{"formula": "W₃MoS₇Se", "sg": "P3m1, No. 156", "case": "substitutional Sb impurity at the Se site, 1-in-4 replacement", "xc": "r²SCAN", "remark": "doubtful: the moment doesn't fit the electron count, so bands are partly filled on this k-mesh", "total spin magnetic moment of the cell [μ_B]": 0.875, "largest atomic spin magnetic moment [μ_B]": 0.118}
{"formula": "TiO2-II", "sg": "Pbcn", "case": "(001) surface, 4.9 Å film", "xc": "HSE06", "calculated band gap E_g [eV]": 4.0, "lab value": "TiO2 (Pbcn): band gap 3.18 eV (powder, nanostructure, valence-loss EELS and UV-VIS diffuse reflectance)"}
{"formula": "Ba₂ZrTiO₆", "sg": "Fm-3m, No. 225", "case": "neutral Ba monovacancy, 40-atom supercell", "xc": "r²SCAN", "remark": "doubtful: the moment doesn't fit the electron count, so bands are partly filled on this k-mesh", "total spin magnetic moment of the cell [μ_B]": 0.669, "largest atomic spin magnetic moment [μ_B]": 0.035}
{"formula": "2H-moly disulfide", "sg": "P6₃/mmc, No. 194", "case": "neutral Mo monovacancy, 24-atom supercell", "xc": "LDA", "remark": "doubtful", "total spin magnetic moment of the cell [μ_B]": 0.002}
{"formula": "ZrNb₃C₄", "sg": "R-3m, No. 166", "xc": "PBEsol", "length of lattice vector a [Å]": 3.181, "lattice constant c [Å]": 31.22}
{"formula": "Ta₄C₃", "sg": "R3m, No. 160", "case": "neutral O interstitial, C-rich environment, 28 atoms per supercell", "xc": "r²SCAN", "E_f [eV]": -2.6}
{"formula": "AuBe5-type LuCu₅", "case": "neutral Cu monovacancy (6-fold site), 24-atom supercell", "xc": "r²SCAN", "average outward breathing displacement of the defect's nearest neighbours [Å]": -0.039, "largest displacement magnitude among host-lattice atoms [Å]": 0.058}
{"formula": "KCaCO₃F (11-20) surface", "sg": "P-6m2, No. 187", "case": "d_slab = 10.3 Å", "xc": "PBE", "nearest-neighbor distance averaged over all atoms [Å]": 1.784, "film thickness (nucleus to nucleus) [Å]": 9.730, "shortest interatomic distance [Å]": 1.268}
{"formula": "barium metatitanate", "sg": "C222₁, No. 20", "case": "neutral antisite Ti on the Ba sublattice (site 1 of 2), 30-atom supercell", "xc": "PBE", "remark": "doubtful: the moment doesn't fit the electron count, so bands are partly filled on this k-mesh", "total spin magnetic moment of the cell [μ_B]": 1.631, "largest atomic spin magnetic moment [μ_B]": 0.686}
{"formula": "ordered Hf₀.₅Ti₀.₅O₂", "sg": "I4₁/a, No. 88", "xc": "PBE", "remark": "doubtful: it includes the strain energy of another functional's geometry", "formation energy referenced to the P42/nmc phases of HfO₂ and TiO₂ [meV/atom]": -65.21}
{"formula": "bismuth tellurium chloride", "sg": "P6₃mc, No. 186", "case": "two-dimensional structure, thickness 1 layer", "xc": "PBE+D3", "calculated band gap E_g [eV]": 1.8, "lab value": "BiTeCl (P63mc): band gap 0.77 eV (an absorption edge that doping may raise slightly, at 5 K, by infrared transmission, on thin flakes)"}
{"formula": "zinc tin antimonide (11-20) surface", "sg": "R3m, No. 160", "case": "d_slab = 6.7 Å", "xc": "PBEsol", "work function Φ [eV]": 4.9}